formula & symmetry & system & theory & remark & result & observed \\
\hline
Ca4AgZn & P4/mmm & - & SG4 & - & density of states N(E) averaged over approximately EF ± 0.2 eV 0.932 states/eV per atom & - \\
Mo2RuAl & Immm, No. 71 & - & MACE-MPA-0 (machine-learned potential) & without LO-TO splitting & ω_max(Γ) 284 1/cm & - \\
RbPBr6 & C2/m, No. 12 & - & PBEsol & - & calculated electronic band gap 0.24 eV & - \\
CsKSn2O3 & C2, No. 5 & - & PBEsol & without LO-TO splitting & ω_max(Γ) 639 1/cm & - \\
RhCu2Al2 & Cm, No. 8 & - & PBEsol & - & bulk elastic modulus 161 GPa & - \\
BaCaAg4S4 & C2/m, No. 12 & - & SevenNet-l3i5 (machine-learned potential) & - & atomic volume 23.0 Å3/atom & - \\
CaYZn & I4mm, No. 107 & - & PBEsol & - & bulk elastic modulus 38 GPa & - \\
Sn2Si3 & Imm2, No. 44 & P = 4.5 GPa & PET-OMAD-S (machine-learned potential) & without LO-TO splitting & ω_max(Γ) 481 1/cm & - \\
MgZn4SSe4 & R3m, No. 160 & - & HSE06 & - & calculated lowest direct band-gap energy E_dir 2.611 eV & - \\
Cs2Ba2BiSb & P-4m2 & - & r²SCAN+D3(BJ)-ATM & doubtful & harmonic mean of the directional hole effective masses 1.057 m₀ & - \\
AgLiHgSiTe4 & I-4, No. 82 & - & PBEsol+D3(BJ) & without LO-TO splitting & ω_max(Γ) 383 1/cm & - \\
Mo3Co3Al2 & R32, No. 155 & - & LDA & - & density of states N(E) averaged over approximately EF ± 0.2 eV 0.891 states/eV per atom & - \\
mercury selenide & P3221, No. 154 & -2.25% [1-100] uniaxial strain, lateral dimensions fixed & SevenNet-l3i5 (machine-learned potential) & without LO-TO splitting & ω_max(Γ) 214 1/cm & unstrained HgSe (F-43m): highest zone-centre phonon = 133 cm⁻¹ (90 K, Raman scattering) \\
Al4AsS3 & I4/mmm, No. 139 & - & SevenNet-0 (machine-learned potential) & - & formation enthalpy -0.39 eV/atom & - \\
LiSbTe2 & R-3m, No. 166 & - & rSCAN & - & atomic volume 28.7 Å3/atom & - \\
Ta2Nb3N5 & P-6m2, No. 187 & - & HSE06 & - & calculated electronic band gap 0.00 eV & - \\
HfCrSi2C4 & P3m1 & - & HISS & - & magnetization M 0.25 μB per atom & - \\
In2Al4P3As3 & P3m1, No. 156 & +1% (0001) biaxial strain & HSE06 & - & ε⊥ (normal to the (0001) plane) -0.516 % & - \\
L12 Ni3Co & Pm-3m & +1.6% biaxial strain in the (001) plane & r²SCAN+rVV10 & doubtful: the cells may be in different spin or electronic states, so their differences needn't come from the stated change & magnetization M 1.05 μB per atom & unstrained Ni3Co (Fm-3m): saturation moment per atom = 0.9 μB (extrapolated to 0 K and infinite field, magnetic induction) \\
Ca2MgNBi & P4/mmm, No. 123 & - & PBEsol & - & formation enthalpy -0.94 eV/atom & - \\
IrPS & Pmn21 & - & PET-OMat-S+D3(BJ) (machine-learned potential) & without LO-TO splitting & ω_max(Γ) 500 1/cm & - \\
In4BAs4Sb & R3m & - & AM05 & - & density of states N(E) averaged over approximately EF ± 0.2 eV 0.076 states/eV per atom & - \\
TaWMo2As4 & Pmm2 & - & HSE06 & doubtful: it includes the strain energy of another functional's geometry & formation enthalpy -0.29 eV/atom & - \\
Cu2Ge & Fm-3m, No. 225 & - & WC & - & density of states N(E) averaged over approximately EF ± 0.2 eV 0.381 states/eV per atom; mean Fermi velocity ⟨vF⟩ 10.38 10⁵ m/s & - \\
Zn2HgGe3As6 & C2, No. 5 & - & HSEsol & - & calculated electronic band gap 0.00 eV & - \\
NbOs3 & Pm-3m, No. 221 & - & r²SCAN & - & density of states N(E) averaged over approximately EF ± 0.2 eV 0.997 states/eV per atom; mean Fermi velocity ⟨vF⟩ 5.119 10⁵ m/s & - \\
ScHfIrCu & F-43m, No. 216 & - & HSE06 & - & atomic volume 17.1 Å3/atom & - \\
Cu3Al & Pmm2 & - & r²SCAN & - & formation enthalpy -0.16 eV/atom & Cu3Al (phase not stated): formation enthalpy = -16.8 kcal/mol, or -0.182 eV/atom (298 K) \\
SnGe2O6 & P-31m, No. 162 & - & LDA & - & calculated electronic band gap 1.19 eV & - \\
Ba2Nb2O7 & C2/m, No. 12 & +3% [010] uniaxial strain, lateral dimensions fixed & PBEsol & - & strain energy per atom 3.774 meV per atom; axial stress under uniaxial loading (tensile positive) 2.011 GPa & - \\
RbNaCd2P2 & P4mm & - & optB88-vdW & - & calculated lowest direct band-gap energy E_dir 0.217 eV & - \\
LaIn2AuO6 & P-1, No. 2 & - & HSE06 & - & calculated lowest direct band-gap energy E_dir 3.571 eV; harmonic mean of the directional hole effective masses 1.717 m₀; Voigt–Reuss–Hill shear modulus 54.10 GPa; isotropic Young's modulus in the Voigt–Reuss–Hill (VRH) scheme 142.5 GPa; VRH Poisson's ratio 0.317; longitudinal acoustic velocity (polycrystalline average) 5.036 km/s & - \\